{"formula": "In3PtBa", "sg": "I4mm, #107", "xc": "DFT-HSE06", "volume [Å3/atom]": 27.1}
{"formula": "Zn3HgCd2S6", "sg": "P3m1, #156", "case": "under biaxial strain of +2% in the (10-10) plane", "xc": "DFT-r2SCAN", "volume [Å3/atom]": 22.9}
{"formula": "SnBe2SiP4", "sg": "I-4, #82", "case": "under biaxial strain of +2% in the (001) plane", "xc": "DFT-PBEsol", "volume [Å3/atom]": 18.4}
{"formula": "SnAlBa", "sg": "P-6m2, #187", "xc": "DFT-PBEsol", "volume [Å3/atom]": 31.2}
{"formula": "MgZrN2", "sg": "R-3m", "xc": "DFT (LDA)", "volume [Å3/atom]": 11.0}
{"formula": "AgCaSrSb", "sg": "F-43m, #216", "xc": "DFT-PBEsol", "volume [Å3/atom]": 27.8}
{"formula": "Au2AgTeSe3I", "sg": "Cm, #8", "case": "[001] axis strained uniaxially by -1.5%", "xc": "PET-OMAD-S (machine-learned potential)", "volume [Å3/atom]": 26.9}
{"formula": "BiInO4", "sg": "Cmmm, #65", "xc": "DFT-r2SCAN", "volume [Å3/atom]": 13.4}
{"formula": "Fe7MnN2", "sg": "I4/mmm, #139", "xc": "MS-B86bl", "volume [Å3/atom]": 11.0}
{"formula": "D1a Ni4W", "observed": "volume 11.67 Å³/atom (diffraction)", "xc": "DFT-r2SCAN", "volume [Å3/atom]": 11.4}
{"formula": "HfTiN2O", "sg": "I4mm", "case": "+1.6% biaxial strain in the (110) plane", "xc": "DFT-r2SCAN", "volume [Å3/atom]": 16.1}
{"formula": "CdS", "sg": "R3m, #160", "observed": "CdS (F-43m): volume 24.81 Å³/atom (diffraction)", "xc": "r2SCAN+D3(BJ)-ATM", "volume [Å3/atom]": 25.1}